Computed values

At the DFT (PBEsol) level, a neutral palladium vacancy defect in Ga2LiPd (space group Fm-3m) (32-atom cell, from the pure elements) shows a formation energy of 2.3 eV. At the DFT (LDA) level, an ultrathin sheet of SSeW (space group R3m) (2 layers) (remark: doubtful) shows an IP of 4.7 eV. At the DFT (PBEsol) level, the (100) surface of rutile MoO2 (space group P42/mnm) (11.5 Å film) shows a surface energy σ of 1.4 J/m^2. According to DFT (PBE), the (10-10) facet of WN (tungsten mononitride) (space group P6_3mc) (10.1 Å film) has a work function Φ of 4.8 eV. Experiment gives WN (phase not stated) a work function of 5 eV (capacitor top electrode material). According to DFT (PBE), CaIrS3 (space group Cmcm) has an E_form of -0.9 eV per atom. At the DFT (PBE) level, a neutral tantalum-on-lead antisite in AlO6Pb2Ta (space group P4/mmm) (30-atom cell) shows a calculated largest spacing between adjacent energy levels near the Fermi level of 2.102 eV and a calculated highest occupied to lowest unoccupied eigenvalue gap of 0.000 eV. According to MACE-MPA-0 (machine-learned potential), BaCuNaO2 (space group C2/c) has an E_form of -1.6 eV per atom. At the HSE06@PBE level, the (110) facet of Cd3Se2Te (space group Cmc2_1) (4.3 Å film) shows an E_vac − E_CBM of 3.4 eV. At the DFT (LDA) level, AgCo6In4Pd (space group Pmm2) shows a D(E) averaged from about 0.4 eV below to about 0.4 eV above EF of 1.219 states/eV per atom, a spin polarization ratio near the Fermi energy of -51.97 % and a maximum local spin moment of 1.381 μB. At the DFT (PBEsol) level, the (001) facet of Fe2N (diiron nitride) (space group Pbcn) (4.7 Å film) (remark: doubtful: it includes the strain energy of another functional's geometry) shows a surface energy σ of 1.9 J/m^2. At the PET-MAD-S 1.6 (machine-learned potential) level, AuBiCuSn (space group P3m1) shows an atomic volume of 22 Å3/atom. At the PW91 level, Ge18SnSi (space group Cm) (remark: doubtful: it includes the strain energy of another functional's geometry) shows an energy of mixing ΔE_mix (reference states: Ge9Si and Ge9Sn, both in space group R3m) of 0.655 meV per atom. According to DFT (PBEsol), Ge3N8Zr3 (space group R3) has a calculated largest spacing between adjacent energy levels near the Fermi level of 1.183 eV and a calculated highest occupied to lowest unoccupied eigenvalue gap of 1.183 eV. According to DFT (r2SCAN), the (001) facet of NaCl-type hafnium monocarbide (20.9 Å film) has a work function Φ of 4.2 eV. As measured, HfC (Fm-3m) has a work function of 3.47 eV (298 K). At the hybrid DFT (HSE06) level, the (100) facet of rutile titania (13.9 Å film) shows an IP of 8.6 eV. Experiment gives TiO2 (P42/mnm) an ionisation energy of 8 eV ((110) face). At the HSEsol level, niobium on the tungsten site in MoS3TeW (space group P3m1) (under -1.5% of biaxial strain in the (0001) plane (on the ordered crystal's own axes), 1 in 4) shows a calculated largest spacing between adjacent energy levels near the Fermi level of 0.608 eV and a calculated highest occupied to lowest unoccupied eigenvalue gap of 0.000 eV. According to RPBE, phosphorus on the oxygen site in a sheet of CdH2O2 (25% P) (remark: doubtful) has a total spin moment per cell of 0.143 μB and a maximum local spin moment of 0.045 μB. According to DFT (PBE), the (11-20) surface of ZrTiN2 (space group P-6m2) (7.7 Å film) has a D(E) averaged from about 0.2 eV below to about 0.2 eV above EF of 0.542 states/eV per atom. At the DFT (PBEsol) level, the (110) facet of Cs2NiO2 (space group I4/mmm) (12.3 Å film) shows an IP of 3.6 eV. At the DFT (PBEsol) level, Ag2AsK4P (space group Amm2) shows a calculated energy band gap of 1.1 eV. According to HSE06+D3(BJ), a neutral Li interstitial in ZnSb2O4 (space group P42/mbc) (28-atom cell) (remark: doubtful: a missing or small moment may come from starting with too little spin, or none) has a calculated highest occupied to lowest unoccupied eigenvalue gap of 0.000 eV, a total spin moment per cell of 0.000 μB and a maximum local spin moment of 0.000 μB. According to DFT (PBE), LuSi2NbO8 (space group I-4m2) has a unit cell dimension a of 6.638 Å, a cell length c of 5.964 Å, a ρ of 5.713 g/cc, an average nearest-neighbor distance of 1.720 Å and a mean Nb–neighbor distance (8 nearest neighbors) of 2.141 Å. According to DFT (PBE), gallium on the silicon site in a sheet of CO2Si2 (1 in 8) (remark: doubtful) has a work function Φ of 6.9 eV. At the RPBE level, a sheet of GeBiSbTe4 (space group Pm) (1 layer) (remark: doubtful) shows an E_vac − E_CBM of 4.1 eV.